DFT results

stishovite (SiO2) (P42/mnm) by LDA → lattice parameter a 4.163 angstrom, c-axis lattice parameter 2.673 angstrom, density 4.308 g/cm^3, average nearest-neighbor distance 1.760 angstrom, minimum distance from O to its nearest neighbors 1.760 angstrom, d_max from O to its first coordination shell 1.798 angstrom [experiment: a = 4.18, c = 2.667 Å (stishovite), density 4.29 g/cm³ (stishovite, from X-ray cell)]
Cd3ZnTe4 (Cm) by PBE → lattice parameter a 17.01 angstrom, b-axis lattice constant 4.574 angstrom, c-axis lattice parameter 15.87 angstrom, density 5.546 g/cm^3, average nearest-neighbor distance 2.774 angstrom, conventional unit cell angle β 117.7 degrees
Al4PAs2Sb (R3m, No. 160), uniaxially strained by -0.5% along [0001] by PBEsol → lattice parameter a 4.067 angstrom, c-axis lattice parameter 39.72 angstrom, density 3.595 g/cm^3, average nearest-neighbor distance 2.449 angstrom, minimum distance from Sb to its nearest neighbors 2.575 angstrom, d_max from Sb to its first coordination shell 2.644 angstrom
Pb2SSe (P4/mmm, No. 123), +2.4% equibiaxial strain in (001) by PBE → lattice parameter a 4.431 angstrom, c-axis lattice parameter 6.078 angstrom, density 7.313 g/cm^3, average nearest-neighbor distance 3.039 angstrom, minimum distance from Pb to its nearest neighbors 3.039 angstrom, d_max from Pb to its first coordination shell 3.133 angstrom
ZrGeSiO6 (P2), at 5 GPa by PBE → lattice parameter a 5.235 angstrom, b-axis lattice constant 6.123 angstrom, c-axis lattice parameter 5.576 angstrom, density 3.014 g/cm^3, average nearest-neighbor distance 1.689 angstrom, minimum distance from Ge to its nearest neighbors 1.729 angstrom
Fe4Ta2O9 (P-3c1, No. 165), -1.5% equibiaxial strain in (0001) by PBE → lattice parameter a 5.133 angstrom, c-axis lattice parameter 14.57 angstrom, density 7.285 g/cm^3, average nearest-neighbor distance 1.986 angstrom, minimum distance from Ta to its nearest neighbors 1.920 angstrom, d_max from Ta to its first coordination shell 2.137 angstrom [experiment: unstrained Fe4Ta2O9 (trigonal corundum-derived, P-3c1): a = 5.232, c = 14.238 Å (296 K, powder XRD)]
Ba2ZrTiO6 (P4mm, No. 99), P4mm starting geometry by PBE → lattice parameter a 5.797 angstrom, c-axis lattice parameter 4.235 angstrom, density 5.947 g/cm^3, average nearest-neighbor distance 2.154 angstrom, minimum Ti–neighbor distance d_min 1.806 angstrom
RbMn3TaO9 (P-6c2) by PBE+U → lattice parameter a 7.441 angstrom, c-axis lattice parameter 10.09 angstrom